Formula; Symmetry; Case; Functional; Remark; Result; experimental value
calcium metaborate-I; -; -; HSE06; -; calculated band-gap energy 7.14 eV; -
weberite-type calcium pyroantimonate; -; -; HSE06; -; "calculated min. direct gap 4.16 eV; theoretical density 5.19 g/cm3; formation energy with respect to competing phases -70 meV atom⁻¹"; -
Y4Pt3Ga; No. 25; -; r2SCAN; -; formation energy from the elements -1.19 eV/atom; -
Bi4Ta2O11; P-1; (101) surface; r2SCAN; with the H2O split; "H2O adsorption energy at a metal or metalloid cation site -0.84 eV; ΔΔE_ads(H2O − NH3) at a metal/metalloid ion site -0.08 eV"; -
cadmium diphosphate; No. 12; -; r2SCAN; -; average volume per atom 12.5 Å^3/atom; Cd2P2O7 (P-1): volume 12.12 Å³/atom (292 K, diffraction)
InGa7N8; Cm; -; the study of doping limits (r²SCAN, against HSE06's band edges); -; "CBM energy minus n-type Fermi-level pinning energy -1.16 eV; p-type doping limit relative to the valence band maximum -0.01 eV; higher of the two doping limits, each measured into the gap from its band edge -0.01 eV"; -
Rh3SnB; Pm-3m; -; r2SCAN; -; "shear modulus G 78 GPa; tensile modulus 209 GPa"; -
MgIn2GeN4; No. 121; interstitial He; r2SCAN; in a cell of 16 atoms; "He binding energy (one added atom) -1.63 eV; volume change on inserting one He atom 4.1 Å3"; -
TaV5C4(11-2) surface; No. 12; -; the study of adsorption in HSE06 (starting from r²SCAN's structures); -; HSE06 ΔE_ads(O) -2.34 eV; -
PrTi6Sb7O24(11-3) surface; No. 1; -; r2SCAN; -; surface energy per unit area 0.89 J m-2; -
ordered MgSe0.8S0.2; No. 71; -; r²SCAN+rVV10; -; average volume per atom 19.7 Å^3/atom; -
ordered Hf1.5Zr0.5N; No. 12; -; PBEsol; -; average volume per atom 15.4 Å^3/atom; -